First-principles data

SnHf2GeO8 (Immm); DFT-PBE; volume 11.9 Å³/atom
TmNiGe3 (Cmmm); DFT-PBE; volume 17.9 Å³/atom
Hf-Ti-Au-Al compound Hf3Ti3AuAl2 (Amm2); DFT-PBE; volume 19.1 Å³/atom
HgAu2SiTe4 (I-42m); DFT-PBEsol; volume 30.2 Å³/atom
W2Ta2S3Se5 (P3m1); optB88-vdW; volume 20.9 Å³/atom
CaNdMn2O6 (calcium neodymium manganese oxide) (Pmn2_1); PBE+U; volume 11.5 Å³/atom
CuGaSe2 (copper gallium selenide) (P3m1); DFT-PBEsol; volume 21.8 Å³/atom; vs observed: CuGaSe2 (I-42d): volume = 21.76 Å³/atom (293 K, diffraction)
Na6GeWO8 (P2); PET-OMat-S (machine-learned potential); volume 12.4 Å³/atom
Ga4InBN6 (P3m1); DFT-PBEsol; volume 11.1 Å³/atom
Sr2TiRuO6 (P4/mmm), +3% uniaxial strain along [100]; DFT-PBE; volume 12.4 Å³/atom
B2 TiRu (Pm-3m), at 2.5 GPa; DFT-PBEsol; volume 14.0 Å³/atom; vs observed: TiRu (Pm-3m) at ambient pressure: volume = 14.47 Å³/atom (diffraction)
In8P7As (Cm), -2% biaxial strain in the (010) plane; DFT-r2SCAN; volume 25.4 Å³/atom
Pb4SnTe5 (R-3m); PET-OMat-S (machine-learned potential); volume 35.0 Å³/atom
WC-type MoP, -0.5% biaxial strain in the (0001) plane; DFT-PBE; volume 14.5 Å³/atom; vs observed: unstrained MoP (P-6m2): volume = 14.35 Å³/atom (diffraction)
GaLi2PTe (P4/mmm); DFT-r2SCAN; volume 20.1 Å³/atom
Fe-Co-Ni compound Fe2CoNi (Pmmm); MACE-MPA-0 (machine-learned potential); volume 11.5 Å³/atom
NbZrO4 (niobium zirconium oxide) (P-4m2); MACE-MPA-0 (machine-learned potential); volume 11.3 Å³/atom
Rh-Cu-Al compound RhCuAl2 (Fm-3m); PET-OMat-S (machine-learned potential); volume 13.5 Å³/atom
Ba2ZrTiO6 (P4mm), started as Cm; rigid-ion Morse (force field) (remark: doubtful: this method may have relaxed the cell to another structure than the given one); volume 13.8 Å³/atom
InGa3Se4 (indium gallium selenide) (Cm); r2SCAN+D3(BJ); volume 25.7 Å³/atom
dhcp Pd (P63/mmc), +3% biaxial strain in the (0001) plane; PET-OMat-S (machine-learned potential); volume 15.8 Å³/atom; vs observed: unstrained Pd (Fm-3m): volume = 14.75 Å³/atom (diffraction)
W4N3 (tungsten nitride) (I4/mmm); PET-OMAD-S (machine-learned potential); volume 10.9 Å³/atom
Mg2Cl3Br (P3m1); PBE+D4; volume 23.4 Å³/atom
Na3SbO4 (P-43n), +2% biaxial strain in the (111) plane; r2SCAN+rVV10; volume 14.7 Å³/atom; vs observed: unstrained Na3SbO4 (P2/c): volume = 12.21 Å³/atom (diffraction)